DFT results

We ran r²SCAN on tetragonal Nb3Mn8Zn2Al3 intermetallic in I4/mmm and found that its volume per atom is 14.8 Å³ per atom. When hexagonal thorium protactinium hafnium phosphide ThPa2Hf2P5 in P63/mmc is calculated with r²SCAN, the modulus of rigidity is 65 GPa and the Young modulus is 169 GPa. We ran r2SCAN+rVV10 on tetragonal UKOF5 in I4mm and found that its crystal density is 3.18 g/cc, its formation energy ΔEcp relative to the most competing phases is 75 meV per atom and its cohesive energy of the solid is 5.17 eV atom⁻¹. We ran r²SCAN on Ta3O7F in Cmm2 and found that its calculated energy gap is 2.90 eV. We ran r2SCAN+rVV10 on orthorhombic potassium fluoride KF3 in Pnma and found that its net magnetization is 0.00 μB/atom. When cubic Eu3Ni4Ga4 intermetallic in I-43m is calculated with GGA-PBE, the net magnetization is 1.88 μB/atom. We ran r²SCAN on T′-neodymium copper oxide (remark: 4f moments left out) and found that its maximum local magnetic moment is 0.48 Bohr magnetons, its volume magnetization μ0M is 0.00 T and its FM stabilisation energy against the most favourable competing order is -45 meV per magnetic atom. Experimentally, it has an ordered moment of 1.3 μB (for Nd, 0.4 K, neutron diffraction). We ran r²SCAN on tetragonal silver lanthanum sulfide AgLaS in P4/nmm and found that its volume per atom is 24.4 Å³ per atom. We ran r2SCAN+U on orthorhombic iron sesquioxide (Fe2O3) in Pnma and found that its volume per atom is 17.2 Å³ per atom. Experimentally, Fe2O3 (R-3c) has a volume of 10.06 Å³/atom (diffraction). When B2 MgY is calculated with r²SCAN, the heat of formation is -0.11 eV atom⁻¹. Experiment gives it a formation enthalpy of -25.2 kJ/mol, or -0.1306 eV/atom (powder). We ran r²SCAN on NaMn2Cl6 in C2 and found that its maximum local magnetic moment is 4.16 Bohr magnetons, its volume magnetization μ0M is 0.53 T, its absolute value of the spin polarization at EF is 100 % and its FM stabilisation energy against the most favourable competing order is 18.7 meV per magnetic atom. When monoclinic lutetium bismuth tungsten oxide LuBiWO6 in Pc is calculated with HSE, the net magnetization is 0.00 μB/atom. When hexagonal potassium niobium selenide KNbSe2 in P63/mmc is calculated with r2SCAN+rVV10, the crystal density is 5.33 g/cc, the formation energy ΔEcp relative to the most competing phases is 7 meV per atom and the cohesive energy of the solid is 4.47 eV atom⁻¹. We ran r2SCAN+U on tetragonal potassium sodium cobalt oxide KNaCo2O4 in I-4 and found that its volume magnetization μ0M is 0.00 T. We ran r2SCAN+rVV10 on tetragonal potassium silver indium telluride KAgIn2Te4 in I-4 and found that its heat of formation is -0.49 eV atom⁻¹. When K4Ra2SnAs4 in Cmc21 is calculated with r2SCAN+rVV10, the volume per atom is 35.9 Å³ per atom. When orthorhombic ordered Rb0.5Li0.5Cl in Cmcm is calculated with GGA-PBE, the net magnetization is 0.00 μB/atom. We ran r²SCAN on Li2Mn2Hg13O3 in Pm and found that its heat of formation is -0.65 eV atom⁻¹. When rhombohedral copper iron chromium sulfide CuFe2Cr3S8 in R3m is calculated with r²SCAN, the maximum local magnetic moment is 3.58 Bohr magnetons, the volume magnetization μ0M is 0.00 T and the FM stabilisation energy against the most favourable competing order is -142 meV per magnetic atom. When orthorhombic lithium magnesium manganese sulfide LiMgMn2S4 in Imma is calculated with r²SCAN, the heat of formation is -1.25 eV atom⁻¹. When tetragonal InKAt4 in I-42m is calculated with r²SCAN, the heat of formation is -0.83 eV atom⁻¹. We ran GGA-PBE on hexagonal Zr4C3S in P63/mmc and found that its heat of formation is -1.11 eV atom⁻¹. When orthorhombic yttrium ruthenium oxide YRuO3 in Cmcm is calculated with r²SCAN, the net magnetization is 0.00 μB/atom. We ran r²SCAN on orthorhombic magnesium molybdate (MgMoO4) in Cmcm and found that its crystal density is 3.90 g/cc, its formation energy ΔEcp relative to the most competing phases is 8 meV per atom and its cohesive energy of the solid is 5.60 eV atom⁻¹. When Zr2BiSb3 in P21/m is calculated with r²SCAN, the crystal density is 8.36 g/cc, the cohesive energy of the solid is 4.09 eV atom⁻¹ and the density of states at the Fermi level is 0.20 per eV per atom. We ran HSE on tetragonal magnesium indium telluride (MgIn2Te4) in I-42m and found that its volume per atom is 35.9 Å³ per atom. We ran r2SCAN+U on CrVO4-type indium orthovanadate (element: Li) and found that its maximum strain on full Li insertion is 3.1 %, its average voltage V_ave on Li uptake is 2.25 V and its specific capacity Q at full Li insertion is 113 mAh/g. We ran r2SCAN+rVV10 on orthorhombic neodymium orthoniobate (NdNbO4) in Cmc21 and found that its crystal density is 6.33 g/cc. When perovskite calcium zirconium sulfide in Pnma is calculated with r2SCAN+rVV10, the heat of formation is -2.05 eV atom⁻¹. We ran r2SCAN+U on clinopyroxene MnNaGe2O6 and found that its net magnetization is 0.40 μB/atom. We ran r²SCAN on tetragonal SrAu2Ga2 intermetallic in P4/nmm and found that its crystal density is 9.65 g/cc, its formation energy ΔEcp relative to the most competing phases is -32 meV per atom, its cohesive energy of the solid is 3.50 eV atom⁻¹ and its density of states at the Fermi level is 0.41 per eV per atom. When monoclinic barium niobium oxide Ba3Nb2O8 in C2/m is calculated with r²SCAN, the heat of formation is -3.08 eV atom⁻¹.